First-principles data

crystal  space group  system  method  cell volume per atom [A^3/atom]  measured
tetragonal Sn$_{8}$Pd$_{40}$OsY$_{7}$  I4/mmm  no spin  DFT (r2SCAN)  18  -
rhombohedral CdSiF$_{6}$  R-3  -  DFT (r2SCAN)  12  -
chalcopyrite AgTlS$_{2}$  -  -  DFT (r2SCAN)  26  -
hexagonal NiLaAs  P6$_{3}$/mmc  -  r2SCAN+rVV10  20  -
monoclinic Nb$_{3}$TaGd$_{12}$O$_{28}$  C2/m  -  DFT (r2SCAN)  14  -
Sr3WN4  C2/c  -  r2SCAN+rVV10  19  -
Zr2O  Pn-3m  no spin  DFT (r2SCAN)  19  -
Ga2Si2O7  C2/c  -  hybrid DFT (HSE06)  11  -
orthorhombic PdHg$_{4}$Cu$_{8}$Ge$_{3}$Te$_{8}$S$_{8}$  Imm2  -  DFT (r2SCAN)  24  -
cubic GaTi$_{3}$C$_{4}$  Pm-3m  -  DFT (r2SCAN)  10  -
tetragonal HfGeTe  P4/nmm  -  DFT (PBEsol)  21  volume 21.22 Å³/atom (diffraction)
tetragonal In$_{4}$Zn$_{7}$Ag$_{4}$SbTe$_{16}$  I-4  -  HSEsol  31  -
RbSr2Nb3O10  P4/mmm  -  DFT (r2SCAN)  15  volume 14.48 Å³/atom (diffraction)
rhombohedral Pb$_{3}$Na$_{2}$S$_{4}$  R-3m  -  r2SCAN+rVV10  25  -
triclinic C$_{5}$H$_{7}$ON$_{3}$S·3H$_{2}$O  P-1  -  r2SCAN+rVV10  9  volume 9.61 Å³/atom (293 K, diffraction)
orthorhombic Hf$_{3}$Sc$_{2}$N$_{4}$  Immm  -  DFT (r2SCAN)  13  -
hexagonal AlAuTi  P6$_{3}$/mmc  -  DFT (r2SCAN)  16  -
orthorhombic VFeTe$_{2}$  Pmna  -  r2SCAN+rVV10  24  -
hexagonal GaCd$_{7}$  P-6m2  -  DFT (r2SCAN)  22  -
monoclinic InAu$_{2}$Mg$_{7}$  C2/m  -  DFT (r2SCAN)  20  -
monoclinic GaSr$_{2}$Se$_{4}$  P2$_{1}$/c  -  r2SCAN+rVV10  27  -
CuBe2GaS4  I-42m  -  r2SCAN+rVV10  16  -
triclinic Al$_{8}$ZnMg$_{7}$O$_{8}$N$_{8}$  P1  -  hybrid DFT (HSE06)  11  -
DyHf4N6  C2/m, No. 12  -  DFT (r2SCAN)  13  -
rhombohedral Bi$_{3}$AsTe$_{6}$  R3m  -  vdW-DF-cx  32  -
CsHgTe  C2/m  -  DFT (r2SCAN)  50  -
tetragonal CuPd$_{2}$Ca  I4/mmm  -  DFT (r2SCAN)  16  -
Fe3Al3Si2  P-1  -  DFT (r2SCAN)  12  -
monoclinic NbBa$_{2}$Li$_{3}$N$_{4}$  C2/c  -  r2SCAN+rVV10  15  -
La4CoGa  C2/c  -  r2SCAN+rVV10  28  -
La2Au5Ge3  P4mm  -  DFT (r2SCAN)  21  -
monoclinic SiPN$_{3}$  Cc  -  hybrid DFT (HSE06)  11  -